Calculated properties

HSE06+D3 run on alpha-CO (P213), -1.2% uniaxial strain along [001] finished: onset of strong absorption (10 per μm) = 8.051 eV, reflectance at 589 nm = 2.059 %, refractive index at 589 nm = 1.335, extinction coefficient at 589 nm = 0.000, refractive index at 193 nm = 1.449, extinction coefficient at 193 nm = 0.000 [measured: CO (P213): refractive index 1.3 (film, at 632.8 nm, 20 K, laser interferometry)]
DFT-HSE06 run on Ba3As2S8 (P-3m1), -1.5% biaxial strain in the (0001) plane finished: onset of strong absorption (10 per μm) = 3.963 eV, reflectance at 589 nm = 16.87 %, refractive index at 589 nm = 2.394, extinction coefficient at 589 nm = 0.000, refractive index at 193 nm = 2.931, extinction coefficient at 193 nm = 1.279
DFT-PBEsol run on Sn2Cd6S7Se (P3m1) finished: onset of strong absorption (10 per μm) = 1.640 eV, reflectance at 589 nm = 21.82 %, refractive index at 589 nm = 2.667, extinction coefficient at 589 nm = 0.445, refractive index at 193 nm = 2.054, extinction coefficient at 193 nm = 1.655
DFT-PBEsol run on kesterite-type copper zinc germanium sulfide, -3% uniaxial strain along [110], other dimensions held finished: onset of strong absorption (10 per μm) = 1.568 eV, reflectance at 589 nm = 28.80 %, refractive index at 589 nm = 2.957, extinction coefficient at 589 nm = 0.977, refractive index at 193 nm = 2.608, extinction coefficient at 193 nm = 2.047 [measured: unstrained Cu2ZnGeS4 (I-4): refractive index 2.65 (at 886 nm, variable-angle spectroscopic ellipsometry)]